## trigonal MgSiN$_{2}$ (magnesium silicon nitride) [P3m1, trigonal]
r2SCAN results
VRH shear modulus G: 91.99 GPa
E$_{VRH}$: 232.9 GPa
elastic stiffness constant C$_{11}$: 320.6 GPa
elastic stiffness constant C$_{12}$: 113.6 GPa
elastic stiffness constant C$_{13}$: 70.77 GPa
experiment: MgSiN2 (Pna21): shear modulus 113 GPa (powder), Young's modulus 281 GPa (ceramic)